Cd4ZnS4Se (R3m), +3.6% isotropic strain within the (0001) plane / rev-vdW-DF2 / volume 26 Å³ per atom
B2 PdCu (Pm-3m), P = 16 GPa / PET-OMAD-S (machine-learned potential) / volume 12 Å³ per atom [experiment: PdCu (Pm-3m) at ambient pressure: volume 13.34 Å³/atom (diffraction)]
famatinite Cu3SbS4 (I-42m) / DFT (LDA) / volume 19 Å³ per atom [experiment: volume 19.49 Å³/atom (diffraction)]
TaNb2V2 (Cmcm) / DFT-r2SCAN / volume 16 Å³ per atom
9R-ZnS / PET-OMAD-S (machine-learned potential) / volume 19 Å³ per atom [experiment: ZnS (P63mc): volume 19.81 Å³/atom (diffraction)]
MgZn4Se3Te2 (R3m) / DFT-HSE06 / volume 26 Å³ per atom
W2Si3C5 (P3m1) / DFT-PBEsol / volume 11 Å³ per atom
NaGeP (R3m) / PET-OMAD-S (machine-learned potential) / volume 21 Å³ per atom
Ba3Lu4O9 (R32), -1% biaxial strain in the (0001) plane / DFT-r2SCAN / volume 16 Å³ per atom [experiment: unstrained Ba3Lu4O9 (R3): volume 16.24 Å³/atom (diffraction)]
CsLiGeF6 (P312), -3% isotropic strain within the (0001) plane / DFT-r2SCAN / volume 16 Å³ per atom
Ta3Zr5 (P4/mmm) / DFT-r2SCAN / volume 21 Å³ per atom
GaAl3P3Sb (Pmm2) / DFT (LDA) / volume 22 Å³ per atom
AgHg2GaS4 (I-42m) / r2SCAN+SOC / volume 24 Å³ per atom
Nb2W5 (R-3m) / AM05 / volume 16 Å³ per atom
Cu2Sb-type MnAlGe, P = 10 GPa / DFT-HSE06 (remark: doubtful) / volume 15 Å³ per atom [experiment: MnAlGe (P4/nmm) at ambient pressure: volume 15.15 Å³/atom (diffraction)]
Ge3C (R-3m) / DFT-PBEsol / volume 17 Å³ per atom
Ca4AuCu (I422), +2% isotropic strain within the (001) plane / DFT-HSE06 / volume 31 Å³ per atom
B2PSb (P-4m2) / DFT-HSE06 / volume 14 Å³ per atom
BaScCuTe3 (Cmcm) / DFT-r2SCAN / volume 30 Å³ per atom
Pb2HfZrO6 (P1), P = 1.5 GPa / PET-OMat-S (machine-learned potential) / volume 14 Å³ per atom
La3YSc4S12 (Pm) / MACE-MPA-0 (machine-learned potential) / volume 22 Å³ per atom
chalcopyrite ZnSnN2, P = 7.5 GPa / SevenNet-l3i5+D3(BJ) (machine-learned potential) / volume 13 Å³ per atom
InGa5P5Sb (P3m1) / DFT-r2SCAN / volume 22 Å³ per atom
Pt5S3Se5Te2 (P3m1), P = 4 GPa / BEEF-vdW / volume 20 Å³ per atom